Calculated properties

YRh2 in Fd-3m, neutral Y vacancy, 24-atom cell, Rh-rich by GGA-PBE (remark: doubtful: it includes the strain energy of another functional's geometry) => formation energy 0.52 eV
Zr$_{2}$N (001) surface in P4$_{2}$/mnm, 4.9 Å thick by r²SCAN => density of states within about 0.2 eV of the Fermi level 0.913 states/eV per atom
FeC$_{2}$N$_{2}$Te$_{2}$ in C2/m, 2D sheet, 2L by rev-vdW-DF2 (remark: doubtful) => electron affinity 3.80 eV
CaF2-type cobalt disilicide (111) surface, 9.3 Å thick by r²SCAN => density of states within about 0.2 eV of the Fermi level 0.651 states/eV per atom
Li$_{4}$SrN$_{2}$ (110) surface in I4$_{1}$/amd, 5.3 Å thick by GGA-PBEsol => surface energy 1.18 J/m²
ZrCuSiAs (100) surface in P4/nmm, 9.1 Å thick by GGA-PBE => work function 4.55 eV
NaLaOSe in R3m, As substituting for Se, 1 in 13 by GGA-PBE => substitution energy 2.79 eV
NiO (nickel oxide) in R$\bar{3}$m, Cl at the O position, on 1 of 14 sublattice sites by PW91 => theoretical widest gap near the Fermi level 0.758 eV, theoretical gap between filled and empty levels 0.000 eV [experimental value: undoped NiO (R-3m): band gap = 4.0 eV (powder, O K-edge x-ray emission and absorption)]
InGaSSe in R3m by PBE+D3(BJ) => hole mass (harmonic mean over directions) 0.249 m_e
Ga3PO7 in R3m by LDA => lattice constant a 7.843 Å, lattice constant c 6.702 Å, density 4.914 g/cm³, mean distance to the nearest neighbour 1.705 Å, mean distance from Ga to its 5 nearest neighbours 1.917 Å [experimental value: a = 7.885, c = 6.727 Å (trigonal), density = 4.807 g/cm³ (single crystal, 293 K, X-ray density, single-crystal XRD)]
TaGe2, (0001) film, about 9 Å thick, with As for the outermost Ge by WC => work function 4.52 eV
Mn$_{2}$ZnAl (110) surface in P4/mmm, 3.8 Å thick by GGA-PBE => net magnetic moment 1.69 μB per atom
Sn$_{2}$SSe$_{3}$ in P2/m, Br at the S position, on 1 of 4 sublattice sites by r2SCAN+D3(BJ) => lattice constant a 6.591 Å, lattice constant b 3.815 Å, lattice constant c 12.40 Å, mean distance from the doped site to its 3 nearest neighbours 2.901 Å, change in volume per atom 1.805 %
In$_{5}$AlP$_{4}$As$_{2}$ in Cm, Pb at the In position (site 5 of 5), on 1 of 15 sublattice sites by r²SCAN => theoretical widest gap near the Fermi level 0.349 eV, theoretical gap between filled and empty levels 0.000 eV
Ni$_{2}$AsBi (11$\bar{2}$0) surface in P$\bar{6}$m2, 5.7 Å thick by GGA-PBEsol => mean distance to the nearest neighbour 2.422 Å, distance between the film's outermost nuclei 4.275 Å, shortest distance between two atoms 2.337 Å
HfSn$_{2}$SiO$_{8}$ in Pmmm by GGA-PBE => theoretical band gap 1.69 eV